Within r2SCAN+D3(BJ)-ATM, rubidium potassium sodium bromide (RbK2NaBr4) (space group P2/m) (+1.5% biaxial strain in the (001) plane) is found to have an E(ε) − E(0) of 1.079 meV atom⁻¹ and a mean biaxial stress (tension positive) of 0.330 GPa.

Within r2SCAN+rVV10+SOC, intermetallic Zr2Ir3In2 (space group R-3m) is found to have a D(E) averaged from about 0.2 eV below to about 0.2 eV above EF of 0.284 states/eV per atom.

MgSiSb2 (space group Pna21) was studied in MACE-MPA-0 (machine-learned potential), where its mean atomic volume equals 31 Å³/atom.

ordered Zr0.5Ti0.5O2 (space group C2) (+3% biaxial strain in the (001) plane) was studied in GW (G₀W₀@PBE), where its computed smallest direct gap equals 5.111 eV. Experimentally, unstrained Zr0.5Ti0.5O2 (alloy, Pbcn) has a band gap of 3.65 eV (diffuse reflectance at room temperature).

Within HSE06 hybrid DFT, BaAlInSe2Te2 (space group Ama2) (remark: doubtful: it includes the strain energy of another functional's geometry) is found to have an enthalpy of mixing ΔH_mix from the Cccm end members BaAl2Se2Te2 and BaIn2Se2Te2 of 3.812 meV atom⁻¹.

Within HSE06 hybrid DFT, intermetallic Y2ZnAl3 (space group P63/mmc) is found to have a D(E) averaged from about 0.4 eV below to about 0.4 eV above EF of 0.517 states/eV per atom, a Voigt–Reuss–Hill shear modulus of 53.74 GPa, an E_VRH of 130.8 GPa, a single-crystal elastic constant C11 of 159.8 GPa, a single-crystal elastic constant C12 of 44.84 GPa and a single-crystal elastic constant C13 of 40.96 GPa.

hafnium ruthenium arsenide (HfRu2As2) (space group I4/mmm) was studied in r2SCAN meta-GGA, where its lowest ω_opt(Γ) (< 0 if imaginary) equals 43.75 cm-1.

Within DFT (PBEsol), Al2CO (space group I-42d) is found to have a mean atomic volume of 11 Å³/atom.